Computed values

Task: estimate the r2SCAN meta-GGA result for Hf$_2$O(AsO$_4$)$_2$ [C2/m, No. 12].
Answer: energy of formation -2.49 eV/atom

Q: What does r2SCAN meta-GGA give for MnNiCuZn [F$\bar{4}$3m, No. 216]?
A: The wavelength (dip in reflectance) is 420 nm and the reflectance (dip in reflectance) is 43 %.

Q: What does r2SCAN meta-GGA give for CeNiSnH [Pnma, No. 62]?
A: The nearest neighbours (Ni–H) is 1.58 Å, the nearest neighbours (Ce–H) is 2.32 Å and the nearest neighbours (Ni–Sn) is 2.66 Å.

Task: estimate the r2SCAN+U result for Co$_2$(AsO$_4$)(OH) [Pnnm, No. 58].
Answer: field gradient Vzz (H) 4.28 ×10²¹ V/m², field gradient's asymmetry (H) 0.02, quadrupole coupling size (H) 0.296 MHz, highest NQR line (H) 0.223 MHz, field gradient Vzz (As) 1.68 ×10²¹ V/m² and field gradient's asymmetry (As) 0.91

Task: estimate the r2SCAN meta-GGA result for LaMgAg$_4$ [F$\bar{4}$3m, No. 216].
Answer: bulk modulus 76 GPa

Task: estimate the r2SCAN+rVV10 result for K$_2$SrUTe$_4$ [P2/m, No. 10].
Answer: site moments (U) 2.17 μB

Task: estimate the r2SCAN meta-GGA result for NaCa$_2$NpO$_6$ [R3, No. 146].
Answer: mean Bader charge (Na) 0.88 e, mean Bader charge (Ca) 1.61 e, mean Bader charge (Np) 2.87 e and mean Bader charge (O) -1.16 e

Task: estimate the r2SCAN meta-GGA result for Ru$_5$Ir [P$\bar{6}$2m, No. 189] (remark: metallic, and in good metals electrons carry most of the heat).
Answer: electronic thermal conductivity by Wiedemann Franz at 300 K 85 W/(m K), bulk over shear modulus 1.68, longitudinal sound speed 6.63 km/s, transverse sound speed 3.82 km/s, mean sound speed 4.24 km/s, Debye temperature 529 K and minimum lattice thermal conductivity 1.4 W/(m K)

Task: estimate the r2SCAN+rVV10 result for C$_4$H$_{12}$Cl$_2$CuN$_{20}$ [P4nc, No. 104].
Answer: electrons per atom (filled shells, H 1s) 0.4, band centre from the valence band top (filled shells, H 1s) -8.49 eV, electrons per atom (filled shells, Cl 3p) 5.7 and band centre from the valence band top (filled shells, Cl 3p) -2.03 eV

Q: What does r2SCAN+rVV10 shifted to the HSE06 gap give for BaHfSe$_3$ [Cmcm, No. 63]?
A: The refractive index at 589 nm (along a) is 3.68, the refractive index at 589 nm (along b) is 3.05 and the refractive index at 589 nm (along c) is 3.34.

Q: What does r2SCAN+rVV10 give for Na$_3$LaU$_2$Se$_6$ [C2/m, No. 12]?
A: The magnetisation is 0.22 T.

Q: What does r2SCAN meta-GGA give for SrCa$_3$IrO$_6$ [C2, No. 5]?
A: The bulk modulus is 116 GPa.

Task: estimate the r2SCAN meta-GGA result for Sr$_8$Fe$_3$N$_8$ [C2/m, No. 12].
Answer: nearest neighbours (Fe–N) 1.72 Å and nearest neighbours (Sr–N) 2.50 Å

Q: What does r2SCAN meta-GGA give for Ti$_6$Ru$_7$Al$_{16}$ [Fm$\bar{3}$m, No. 225]?
A: The energy of formation is -0.59 eV/atom.

Q: What does r2SCAN meta-GGA give for ThCr2Si2-type SmCo2Si2 (remark: metallic, and in good metals electrons carry most of the heat)?
A: The bulk over shear modulus is 1.44, the longitudinal sound speed is 6.31 km/s, the transverse sound speed is 3.79 km/s, the mean sound speed is 4.19 km/s, the Debye temperature is 507 K and the minimum lattice thermal conductivity is 1.3 W/(m K).

Q: What does r2SCAN+U give for YMnGaO5 [Pbam]?
A: The volume is 10.9 Å³/atom.

Task: estimate the r2SCAN meta-GGA result for ZnS [P3m1, No. 156].
Answer: shear modulus 35.7 GPa, Young's modulus 92.9 GPa, Poisson ratio 0.30, density 4.13 g/cm³, hydrostatic bulk modulus 78.5 GPa and universal anisotropy index 0.43
In the lab, ZnS (F-43m) shows a Poisson's ratio of 0.32 (295 K, Voigt-Reuss-Hill average of measured elastic constants). In the lab, ZnS (phase not stated) shows a Young's modulus of 75 GPa (single crystal) and a density of 4 g/cm³ (powder, typical pigment grade). In the lab, ZnS (sphalerite, F-43m) shows a shear modulus of 31.5 GPa (298 K). In the lab, ZnS (zincblende, F-43m) shows a bulk modulus of 77.6 GPa.

Q: What does r2SCAN meta-GGA give for La2Rh4AlSi3 [P-4m2]?
A: The permittivity at 633 nm (ε1) is -1.8 and the permittivity at 633 nm (ε2) is 14.

Task: estimate the r2SCAN meta-GGA result for V$_6$MnFe [P4/mmm, No. 123].
Answer: volume 12.7 Å³/atom

Q: What does r2SCAN meta-GGA give for Y$_2$PdPt$_4$Si$_3$ [P$\bar{4}$m2, No. 115]?
A: The mean Bader basin volume (Y) is 14.8 Å³, the mean Bader basin volume (Pd) is 17.3 Å³, the mean Bader basin volume (Pt) is 23.3 Å³ and the mean Bader basin volume (Si) is 12.0 Å³.

Q: What does r2SCAN meta-GGA give for Ca$_2$Zn$_3$Ga$_4$Sn [P$\bar{4}$m2, No. 115]?
A: The states at Fermi level with spin-orbit coupling is 0.19 per eV per atom.

Task: estimate the r2SCAN meta-GGA result for Y3Ni7B2 [R-3m].
Answer: interband ε2 (0.5 eV) 65, interband ε2 (0.75 eV) 36, interband ε2 (1 eV) 44, interband ε2 (1.25 eV) 31, interband ε2 (1.5 eV) 24 and interband ε2 (2 eV) 19

Q: What does r2SCAN meta-GGA give for Zn20Rh2U [Fd-3m]?
A: The site moments (U) is 2.35 μB and the site moments (Rh) is -0.04 μB.

Q: What does r2SCAN meta-GGA give for Sc$_2$AuZn$_2$ [I4mm, No. 107]?
A: The states at the Fermi level per eV per atom of its element (Sc 3d) is 0.82, the states at the Fermi level per eV per atom of its element (Au 5d) is 0.031 and the states at the Fermi level per eV per atom of its element (Zn 3d) is 0.011.

Q: What does r2SCAN meta-GGA give for Ca$_2$NiRhN$_2$ [Pmmm, No. 47]?
A: The shear modulus is 57.0 GPa, the Young's modulus is 147 GPa, the Poisson ratio is 0.29, the density is 4.83 g/cm³, the hydrostatic bulk modulus is 105 GPa and the universal anisotropy index is 1.9.

Q: What does r2SCAN meta-GGA give for PbTl2Ca7N2 [Cmmm]?
A: The electrons per atom (filled shells, Pb 6p) is 4.3, the band centre from the Fermi level (filled shells, Pb 6p) is -0.94 eV, the electrons per atom (filled shells, N 2p) is 4.9 and the band centre from the Fermi level (filled shells, N 2p) is -1.80 eV.

Q: What does r2SCAN meta-GGA give for Rb$_7$Cu$_3$O$_8$ [P1, No. 1]?
A: The electrons per atom (filled shells, Rb 4p) is 5.9, the band centre from the valence band top (filled shells, Rb 4p) is -10.48 eV, the electrons per atom (filled shells, Cu 3d) is 9.0, the band centre from the valence band top (filled shells, Cu 3d) is -3.02 eV, the electrons per atom (filled shells, O 2p) is 5.2 and the band centre from the valence band top (filled shells, O 2p) is -1.82 eV.

Task: estimate the r2SCAN meta-GGA result for La$_2$WN$_4$ [Fddd, No. 70].
Answer: field gradient Vzz (La) -24.9 ×10²¹ V/m², field gradient's asymmetry (La) 0.50, quadrupole coupling size (La) 124 MHz, highest NQR line (La) 25.9 MHz, field gradient Vzz (W) -26.7 ×10²¹ V/m² and field gradient's asymmetry (W) 0.78

Q: What does r2SCAN+rVV10 give for Ag$_2$BrClF [C2/m, No. 12]?
A: The field gradient Vzz (Br) is -13.1 ×10²¹ V/m², the field gradient's asymmetry (Br) is 0.26, the quadrupole coupling size (Br) is 97.4 MHz, the highest NQR line (Br) is 49.2 MHz, the field gradient Vzz (Cl) is -15.3 ×10²¹ V/m² and the field gradient's asymmetry (Cl) is 0.88.

Q: What does r2SCAN meta-GGA give for CaNi$_2$Zn$_3$ [P6/mmm, No. 191]?
A: The resistivity times mean free path along worst axis is 16.9 ×10⁻¹⁶ Ω m².

Task: estimate the r2SCAN meta-GGA result for Sc$_8$As$_3$PSe$_3$ [R$\bar{3}$m, No. 166].
Answer: energy of formation -1.61 eV/atom

Task: estimate the r2SCAN meta-GGA result for RuP$_2$O$_7$ [P$\bar{1}$, No. 2].
Answer: bulk modulus 69 GPa